DFT results

When BeO (wurtzite (B4), P63mc) is measured, the bulk modulus is 249 GPa (300 K, ultrasonic). According to GGA-PBEsol, BeO (beryllia) [P42/mnm] has a B0 of 206 GPa.
According to GGA-PBEsol, Li8Se3O [Pm-3m] has a B0 of 41 GPa.
When unstrained BN (zincblende, F-43m) is measured, the bulk modulus is 401 GPa (ceramic). According to GGA-PBEsol, c-boron nitride (under biaxial strain of -2% in the (001) plane) has a B0 of 432 GPa.
At the PET-OMAD-S (machine-learned potential) level, TiAl2 [Cmcm] shows a B0 of 98 GPa.
According to GGA-PBEsol, TiCu2Al [Fm-3m] has a B0 of 148 GPa.
According to PET-OMAD-S (machine-learned potential), Li4HCl3 [Pm-3m] has a B0 of 35 GPa.
As measured, BAs (F-43m) has a bulk modulus of 148 GPa (cubic). According to GGA-PBEsol, cubic boron arsenide [F-43m] has a B0 of 141 GPa.
According to r²SCAN, TiWMoAl [F-43m] has a B0 of 203 GPa.
According to GGA-PBEsol, K4I3Br [Pm-3m] has a B0 of 13 GPa.
Experimentally, TaB2 (P6/mmm) has a bulk modulus of 336.3 GPa (AlB2-type hexagonal, powder, equation of state from high-pressure X-ray diffraction). According to PET-OMAD-S (machine-learned potential), hexagonal tantalum diboride has a B0 of 268 GPa.
According to GGA-PBEsol, CsKH2 [P4/mmm] has a B0 of 12 GPa.
According to GGA-PBEsol, B2 LiHg has a B0 of 40 GPa.
According to PET-MAD-S 1.6 (machine-learned potential), NbRuPtAl [P4mm] has a B0 of 200 GPa.
According to GGA-PBEsol, AgCuTi [P3m1] has a B0 of 126 GPa.
According to GGA-PBEsol, CsCl-type CaTl [Pm-3m] has a B0 of 37 GPa.
At the PET-OMAD-S (machine-learned potential) level, Cd2MgS3 [P3m1] shows a B0 of 58 GPa.
According to GGA-PBEsol, PdCuSn2 [P-3m1] has a B0 of 106 GPa.
According to GGA-PBEsol, MgHgS2 [P-4m2] (-1% uniaxial strain along [001]) has a B0 of 58 GPa.
According to PET-OMat-S (machine-learned potential), rock salt tin antimonide [Fm-3m] has a B0 of 48 GPa.
Experiment gives BaSe (Fm-3m) a bulk modulus of 41.5 GPa. At the GGA-PBEsol level, rock salt barium selenide [Fm-3m] shows a B0 of 40 GPa.
At the GGA-PBEsol level, MoSi2-type OsAl2 (under biaxial strain of +0.5% in the (110) plane) shows a B0 of 194 GPa.
According to r²SCAN, LiZnGe [P63mc] has a B0 of 58 GPa.
At the GGA-PBEsol level, TiWAlC [P63mc] shows a B0 of 188 GPa.
When LiCl (Fm-3m) is measured, the bulk modulus is 35.4 GPa (4.2 K). At the PET-OMAD-S (machine-learned potential) level, rock-salt LiCl [Fm-3m] shows a B0 of 34 GPa.